First-principles data

## CNH6F (R3m), sheet, 1 layer
LDA results
remark: doubtful
ionization potential (IP): 8.1 eV

## Ni₅Co₄Fe₃ (Pmm2)
MACE-MPA-0 (machine-learned potential) results
enthalpy of formation: 0.0 eV per atom

## HfSe2, sheet
PBE results
ionization potential (IP): 5.4 eV

## CdZn2In2O6 (R3m)
HSE06+D3(BJ) results
calculated maximum bandgap in the neighbourhood of the Fermi energy: 1.898 eV
calculated energy separation between the highest filled and lowest empty states: 1.898 eV

## (100)-oriented Al₂GaRu₂Pt surface (Cmmm), film thickness 10.6 Å
LDA results
DOS at EF: 0.431 states/eV per atom

## GaZnInO4 (R3m), P substituting for O (next to 1 Ga and 3 In), 1 in 16
r2SCAN+D3(BJ) results
calculated maximum bandgap in the neighbourhood of the Fermi energy: 0.488 eV
calculated energy separation between the highest filled and lowest empty states: 0.000 eV
measured: undoped GaZnInO4 (R-3m): band gap 3.27 eV (powder, optical gap)

## (010)-oriented zirconium titanate surface (Pc), film thickness 14.8 Å
LDA results
EA: 4.8 eV

## tantalum diselenide (P6₃/mmc), neutral Oᵢ, 24-atom simulation cell, Se-rich chemical potentials
PBE+D3(BJ) results
energy of formation: -1.3 eV

## niobium pentoxide (Pmmn)
PBEsol results
a-axis length: 3.821 Å
b: 12.89 Å
c-axis lattice parameter: 3.952 Å
ρ_calc: 4.534 g/cm³
average nearest-neighbor distance: 1.861 Å
closest atom–atom distance: 1.788 Å
measured: Nb2O5 (phase not stated): density 4.47 g/cm³ (given as specific gravity)

## Pd₇CdSi₄ (Cm), two widely spaced dopants
PBE results
remark: doubtful: it includes the strain energy of another functional's geometry
pair interaction energy (negative = attractive): -1.075 eV

## MoWTe₃S, sheet
PBE results
remark: doubtful
ionization potential (IP): 4.6 eV

## (111)-oriented calcium fluoride surface (Fm-3m), film thickness 12.7 Å
HSE06@PBE results
EA: 1.2 eV

## (100)-oriented GaTlSeTe surface (P4/mbm), film thickness 8.5 Å
PW91 results
remark: doubtful: it includes the strain energy of another functional's geometry
E_surf: 0.1 J/m^2

## In2Al2N3P (Pmm2)
r2SCAN results
N(E) within ~0.4 eV of EF: 0.058 states/eV per atom

## GeBi₂Te₄ (R3m)
vdW-DF2 results
hole eff. mass (directional harmonic avg.): 0.244 m_e

## Ge₃As₄ (P-43m), neutral V_As, 28-atom simulation cell, Ge-rich chemical potentials
PBE results
energy of formation: 1.6 eV

## SnSSe (P3m1), Bi_Se (site 2 of 3), 1 of 12 replaced
PBEsol+D3(BJ) results
calculated energy separation between the highest filled and lowest empty states: 0.000 eV

## PtNiSi2 (Pmc21), Cu substituting for Ni (next to 2 Ni, 2 Pt and 6 Si), 25% Cu
PBE results
a-axis length: 3.533 Å
b: 11.70 Å
c-axis lattice parameter: 5.429 Å
avg. dopant–NN distance (10 neighbors): 2.606 Å
relative change in volume per atom: 1.343 %

## (10-10)-oriented hcp zinc surface, film thickness 6.9 Å
PBE results
calculated energy gap: 0.0 eV
measured: bulk Zn (P63/mmc): band gap 0 eV (a metal, no gap)

## 2H-MoS2 (P63/mmc), I substituting for S, 6.25% I
LDA results
calculated maximum bandgap in the neighbourhood of the Fermi energy: 0.347 eV
calculated energy separation between the highest filled and lowest empty states: 0.000 eV

## alpha-germanium telluride, neutral V_Ge, 32-atom simulation cell, Ge-rich chemical potentials
PBEsol results
energy of formation: 0.7 eV

## A15 niobium-germanium, Al_Ge, 1 of 8 replaced
r2SCAN results
substitutional energy: 0.4 eV

## CuO (P42/mmc), (101) surface, 10.1 Å film
PBE results
remark: doubtful: it includes the strain energy of another functional's geometry
E_surf: 0.6 J/m^2

## Al₃As₂Sb (I-4m2), neutral Al_As, 30-atom cell, chemical potentials of the pure elements
PET-OMAD-S (machine-learned potential) results
energy of formation: 3.3 eV

## AuCo (P4/mmm)
PBE results
ρ_calc: 14.57 g/cm³
average nearest-neighbor distance: 2.732 Å
avg. distance from Au to its 12 NNs: 2.743 Å
avg. distance from Co to its 12 NNs: 2.743 Å

## HfSnSi2O8 (I-4)
MACE-MPA-0 (machine-learned potential) results
c44: 57.82 GPa
highest phonon frequency at q = 0 for the cell used in the calculation: 853.0 cm⁻¹
ν_VRH: 0.329
polycrystalline P-wave velocity: 6.989 km/s
aggregate shear-wave velocity VS: 3.527 km/s
Debye temperature derived from elastic moduli: 546.5 K

## AlScGa₄In₂O₁₂ (P1)
PBE results
alloy formation enthalpy from the Cm parent compounds InGa₂AlO₆ and InGa₂ScO₆: 5.033 meV per atom

## (11-20)-oriented magnesium metasilicate ilmenite surface, film thickness 7.1 Å
PBEsol results
ionization potential (IP): 6.7 eV

## Al₃BP₄, sheet
PBEsol results
EA: 4.0 eV

## NbTaLi₂O₆ (Amm2)
PBE results
enthalpy of formation: -2.5 eV per atom

## Pb₂Ag₅O₆ (P-31m), neutral V_O, 26 atoms per supercell
LDA results
N(E) within ~0.4 eV of EF: 0.189 states/eV per atom

## gallium nitride, neutral Hᵢ, N-rich chemical potentials, 36 atoms per supercell, biaxial ε∥ = +1% in (0001)
PBEsol results
energy of formation: 2.7 eV